Simulation summary

CrPS3Te (space group C2/m, No. 12) by r2SCAN+rVV10 → mean electron effective mass 0.61 electron masses
molybdenum diarsenide (MoAs2) (space group C2/m, No. 12), point defect Ca_Mo, Ca doping level: 8.33% by DFT (LDA) → density of states within about 0.4 eV of the Fermi level 0.408 states/eV per atom
AlB2-type ScB2 (space group P6/mmm), F substituting for B, 1 in 16 by DFT (LDA) (remark: doubtful: it includes the strain energy of another functional's geometry) → substitution energy -0.14 eV
Rh3Cu7 (space group C2/m, No. 12) by SG4 (remark: doubtful: it includes the strain energy of another functional's geometry) → formation energy 0.08 eV per atom
SrTl3, slab model of the (111) surface, t ≈ 8 Å, outermost Sr atoms replaced with La by HSEsol → work function 3.51 eV
MgCd3SeTe3 (space group P3m1, No. 156), (11-20) slab, thickness t = 9.0 Å by DFT-PBEsol → electron affinity 3.88 eV
ZrMnPt2 (space group I4/mmm, No. 139), (100) slab, thickness t = 12.0 Å by DFT-r2SCAN → density of states within about 0.2 eV of the Fermi level 0.584 states/eV per atom, spin polarisation near the Fermi level -17.60 %, largest spin moment on one atom 4.543 μB
Ti2Pd3 (space group Cmcm), (010) surface, 7.0 Å film by DFT-HSE06 → work function 4.23 eV
Cd6SSe4Te (space group C2), (100) surface, 19.4 Å film by DFT-HSE06 → calculated smallest direct gap 1.840 eV
SbSeCl (space group P3m1, No. 156), two-dimensional structure, 1-layer by TASK (remark: doubtful) → ionization potential 6.01 eV
Rb2SeBr4 (space group I4/mmm), S substituting for Br, 1 in 16 by DFT (LDA) (remark: doubtful: it includes the strain energy of another functional's geometry) → substitution energy 1.68 eV
Ir3Co (space group Pmmm), neutral Co-on-Ir antisite (next to 2 Co and 10 Ir), 32-atom cell by DFT-PBEsol → density of states within about 0.4 eV of the Fermi level 1.165 states/eV per atom, spin polarisation near the Fermi level -5.81 %, net spin moment of the cell 11.51 μB, largest spin moment on one atom 1.317 μB
SrCu12 (space group C2/m, No. 12), neutral point defect Sr_i, 26-atom simulation cell by DFT-PBEsol → largest shift of a host atom 0.692 Å
Cu3Au-type VIr3, point defect Zr_V, Zr doping level: 12.5% by BEEF-vdW → density of states within about 0.4 eV of the Fermi level 0.659 states/eV per atom
TiRu2Ni2Al3 (space group Amm2, No. 38), point defect Co_Ru, Co doping level: 25% by DFT-PBEsol → density of states within about 0.4 eV of the Fermi level 0.490 states/eV per atom
HfZrN2O (space group I4mm, No. 107), (100) slab, thickness t = 6.0 Å by TM → electron affinity 2.15 eV
Ag5Al3 (space group C2/m, No. 12) by DFT-PBEsol → volume 16.1 Å³ per atom
Al3AsP2 (space group Cc, No. 9) by DFT-PBEsol (remark: doubtful) → mean electron effective mass 0.31 electron masses
CdZn2STe2 (space group I-4m2, No. 119), (100) slab, thickness t = 6.3 Å by DFT-HSE06 → ionization potential 5.61 eV
W2C (space group P-31m), In substituting for W, 1 in 18 by DFT-r2SCAN → lattice constant a 5.244 Å, lattice constant c 4.785 Å, mean distance from the doped site to its 3 nearest neighbours 2.302 Å, change in volume per atom 1.529 %
Ba3VO5 (space group I4/mcm, No. 140), point defect K_Ba (10-fold site), substitution level 1/12 by SCAN+rVV10 → net spin moment of the cell 3 μB, largest spin moment on one atom 0.866 μB
IrSn (space group P-3m1, No. 164), point defect Be_Ir, substitution level 1/18 by DFT-PBEsol → density of states within about 0.4 eV of the Fermi level 0.461 states/eV per atom
strontium titanium oxide (SrTiO3) (space group R-3, No. 148), (10-11) slab, thickness t = 8.9 Å by PBEsol+U (remark: doubtful) → calculated band gap 4.03 eV [experimental value: bulk SrTiO3 (Pm-3m): band gap 3.1 eV (powder, diffuse reflectance)]
AuAgIn4 (space group P4/mmm, No. 123), (101) slab, thickness t = 11.3 Å by DFT-PBEsol → surface energy 0.69 J/m²